HSE06 gives C<sub>19</sub>H<sub>18</sub>OS [#2] a calculated band gap of 3.10 eV.
HSE06 predicts that Cs<sub>5</sub>IrO<sub>6</sub> [#12] has a calculated band gap of 0.94 eV.
HSE06 gives KFeCr<sub>2</sub>O<sub>7</sub>(O<sub>2</sub>) [#11] a calculated band gap of 1.43 eV.
HSE06 predicts that Cs<sub>3</sub>Pb<sub>2</sub>MgBr<sub>9</sub> [#164] has a calculated band gap of 3.47 eV.
r²SCAN predicts that AcScO<sub>2</sub>S [#99] has a calculated band gap of 3.66 eV.
In the lab, Pr (phase not stated) shows a band gap of 0 eV (metallic, no gap). r²SCAN predicts that fcc praseodymium (remark: 4f levels left out) has a calculated band gap of 0.00 eV.
r²SCAN predicts that NbCuZnIn [#47] has a calculated band gap of 0.00 eV.
HSE06 gives Cu<sub>3</sub>(TeO<sub>3</sub>)<sub>2</sub>Cl<sub>2</sub> [#12] a calculated band gap of 3.19 eV.
Experiment gives Zr3Sn (A15, Pm-3n) a band gap of 0 eV (a metal, no gap). r²SCAN gives Zr3Sn [Pm-3m] a calculated band gap of 0.00 eV.
r²SCAN predicts that Pd2Te [I4/mmm] has a calculated band gap of 0.00 eV.
HSE06 predicts that Fr<sub>2</sub>KGa<sub>9</sub> [#119] has a calculated band gap of 0.51 eV.
HSE06 gives FrCu2BrCl2 [P21/m] a calculated band gap of 3.27 eV.
HSE06 gives Li<sub>4</sub>HP<sub>5</sub>O<sub>15</sub> [#2] a calculated band gap of 7.97 eV.
HSE06 gives NiCo2Se6 [C2/m] a calculated band gap of 0.00 eV.
r²SCAN gives Au<sub>4</sub>BiSb [#38] a calculated band gap of 0.00 eV.
Experiment gives Ba2BiNbO6 (double perovskite, R-3) a band gap of 2.8 eV (film, 300 K, UV-vis-NIR absorption). HSE06 gives Ba2BiNbO6 [C2/m] a calculated band gap of 3.09 eV.
HSE06 gives CaPd<sub>6</sub>Au<sub>2</sub> [#136] a calculated band gap of 0.00 eV.
HSE06 predicts that Ba2TeCl2 [P-3m1] has a calculated band gap of 3.73 eV.
HSE06 predicts that Zr<sub>2</sub>TiS<sub>4</sub> [#12] has a calculated band gap of 0.00 eV.
HSE06 predicts that Hg3PaS2Cl6 [C2/m] has a calculated band gap of 1.05 eV.
r²SCAN+U gives TlFeOsO<sub>6</sub> [#149] a calculated band gap of 0.00 eV.
HSE06 gives AgSn<sub>4</sub>(PO<sub>4</sub>)<sub>6</sub> [#2] a calculated band gap of 1.20 eV.
HSE06 gives BaAl<sub>2</sub>Te<sub>4</sub> [#97] a calculated band gap of 2.24 eV.
r²SCAN predicts that La<sub>4</sub>Pd<sub>3</sub>Pt [#25] has a calculated band gap of 0.00 eV.